Q: What does r2SCAN meta-GGA give for Y$_2$PtSi$_2$ (P6$_3$/mmc, No. 194)?
A: The volume is 21 Å³ per atom.

Q: What does r²SCAN+rVV10 give for LiSbSe$_2$ (R$\bar{3}$m, No. 166)?
A: The magnetic moment is 0.0 μB per atom.

Task: estimate the r²SCAN+rVV10 result for RbTlAu$_2$I$_4$ (P2/m, No. 10).
Answer: volume 38 Å³ per atom

Q: What does r2SCAN meta-GGA give for CaEuAs2 (P63/mmc)?
A: The volume is 27 Å³ per atom.

Task: estimate the HSE06 hybrid DFT result for lanthanum rhodate (Pnma, No. 62).
Answer: theoretical least direct gap 2.14 eV
In experiments on LaRhO3 (Pnma), the band gap is 1.6 eV (perovskite, approximate value).

Q: What does r2SCAN meta-GGA give for AgLuS$_2$ (I4$_1$md, No. 109)?
A: The volume is 21 Å³ per atom.

Task: estimate the PBEsol, harmonic result for LiErSe2 (R-3m).
Answer: lowest optical phonon at Γ (negative if imaginary) by PBEsol 118 cm⁻¹, highest phonon at Γ without the LO shift by PBEsol 255 cm⁻¹, lowest phonon among the waves that double the cell (negative if imaginary) by PBEsol 33 cm⁻¹, most imaginary phonon (negative, or 0 if there is none) by PBEsol 0 cm⁻¹, top of the phonon spectrum by PBEsol 319 cm⁻¹ and mean phonon frequency by PBEsol 144 cm⁻¹

Q: What does r²SCAN+rVV10 give for Rb$_3$K$_{11}$Br$_{14}$ (Imm2, No. 44)?
A: The formation energy is -1.9 eV per atom.

Task: estimate the r²SCAN+rVV10 result for AgTaS$_3$ (Cmcm, No. 63).
Answer: volume 18 Å³ per atom
As measured, it has a volume of 18.39 Å³/atom (diffraction).

Q: What does r²SCAN+rVV10 give for Ba$_4$Sb$_2$S$_9$ (I$\bar{4}$, No. 82)?
A: The volume is 33 Å³ per atom.

Q: What does r2SCAN meta-GGA give for Na$_5$Mo$_3$S$_8$ (R3m, No. 160)?
A: The largest atomic moment is 0.23 μB, the magnetisation is 0.00 T and the lead of parallel spins over the best other order is -0.6 meV per magnetic atom.

Q: What does HSE06 hybrid DFT give for NH4Br3 (Cm)?
A: The theoretical least direct gap is 2.82 eV.

Task: estimate the r2SCAN meta-GGA result for K$_2$Sr$_3$Si$_8$ (R$\bar{3}$m, No. 166).
Answer: formation energy -0.3 eV per atom

Q: What does r²SCAN+U give for Sr$_2$NdFeO$_5$ (Ima2, No. 46)?
A: The density is 5.76 g/cm³ and the energy above competing phases is 36 meV/atom.

Task: estimate the r²SCAN+U result for Li$_2$Cr$_3$WO$_8$ (Cc, No. 9).
Answer: density 5.69 g/cm³ and energy above competing phases 18 meV/atom

Task: estimate the DFT (PBE) result for Ti2OsIr5B (P4/nmm).
Answer: magnetic moment 0.0 μB per atom

Task: estimate the r2SCAN meta-GGA result for cubic dizirconium carbide.
Answer: volume 17 Å³ per atom

Q: What does r2SCAN meta-GGA give for La2CoCrO6 (P21/c)?
A: The magnetic moment is 0.3 μB per atom.

Task: estimate the r²SCAN+U result for Li4FeCr3O8 (C2/m).
Answer: density 4.32 g/cm³ and energy above competing phases 7 meV/atom

Q: What does r2SCAN meta-GGA give for Na$_2$AgSbS$_4$ (I$\bar{4}$2m, No. 121)?
A: The density is 3.13 g/cm³ and the energy above competing phases is 54 meV/atom.

Q: What does r2SCAN meta-GGA give for LuMnNi4 (F-43m)?
A: The density is 9.75 g/cm³, the energy above competing phases is 5 meV/atom, the cohesive energy is 4.72 eV/atom and the states at Fermi level is 0.82 per eV per atom.

Task: estimate the r²SCAN+rVV10 result for Rb$_3$Mg$_2$HgBi$_3$ (Pmmn, No. 59).
Answer: theoretical band gap 0.2 eV

Task: estimate the r²SCAN+rVV10 result for MnCoP (P4/nmm, No. 129).
Answer: volume 11 Å³ per atom
In the lab, MnCoP (Pnma) shows a volume of 11.64 Å³/atom (diffraction).

Task: estimate the r²SCAN+U+rVV10 result for Fe$_2$OCl$_4$ (Cmc2$_1$, No. 36).
Answer: largest atomic moment 3.58 μB, magnetisation 0.00 T and lead of parallel spins over the best other order -192 meV per magnetic atom

Q: What does r2SCAN meta-GGA give for potassium dicyanamide (R3, No. 146)?
A: The shear modulus is 33 GPa and the Young's modulus is 83 GPa.

Task: estimate the rev-vdW-DF2 result for KBe$_4$As$_2$Se$_2$ (Amm2, No. 38).
Answer: formation energy -0.5 eV per atom

Q: What does r2SCAN meta-GGA give for Mn$_3$Cu$_3$SiAs$_2$ (P$\bar{6}$2m, No. 189)?
A: The volume is 14 Å³ per atom.

Task: estimate the HSE06 hybrid DFT result for tetragonal InCsI2 (P4/nmm, No. 129).
Answer: theoretical least direct gap 2.14 eV, density 3.54 g/cm³ and energy above competing phases 104 meV/atom

Q: What does r2SCAN meta-GGA give for MnUN$_2$ (Pmmn, No. 59)?
A: The volume is 14 Å³ per atom.

Q: What does r2SCAN meta-GGA give for Tm$_6$MnBi$_2$ (P$\bar{6}$2m, No. 189) (remark: 4f moments left out)?
A: The largest atomic moment is 3.56 μB, the magnetisation is 0.04 T, the size of the spin polarisation at Fermi level is 21 % and the lead of parallel spins over the best other order is 41 meV per magnetic atom.

Q: What does r²SCAN+rVV10 give for rubidium hydroxide (P2$_1$/m, No. 11)?
A: The formation energy is -1.4 eV per atom.
As measured, RbOH (P21/m) has a formation enthalpy of -418.2 kJ/mol, or -1.445 eV/atom (298.15 K).

Task: estimate the r²SCAN+rVV10 result for Li$_7$Ag$_5$S$_6$ (P1, No. 1).
Answer: density 4.18 g/cm³ and cohesive energy 3.44 eV/atom